Simulation summary

MgGeN2 (space group R3m), +1.6% biaxial strain in the (0001) plane by r²SCAN => volume 12 Å³ per atom
CuZn5O6 (space group P31m) by GGA-PBE => volume 12 Å³ per atom
vanadium tantalum oxide (VTaO4) (space group Cmmm) by PET-OMat-S (machine-learned potential) => volume 12 Å³ per atom
AgCuGeSe3 (space group Cm) by SevenNet-l3i5 (machine-learned potential) => volume 24 Å³ per atom
Zn8S5Se3 (space group P3m1) by PBE+D3(BJ) => volume 21 Å³ per atom
magnesium oxide (MgO), +3% biaxial strain in the (001) plane by GGA-PBEsol => volume 10 Å³ per atom; vs experimental value: unstrained MgO (Fm-3m): volume = 9.35 Å³/atom (300 K, diffraction)
iron nickel boride (FeNiB2) (space group I-4m2) by MACE-MPA-0 (machine-learned potential) => volume 8 Å³ per atom
SnGa8GeO16 (space group P-1), -2% biaxial strain in the (010) plane by GGA-PBEsol => volume 11 Å³ per atom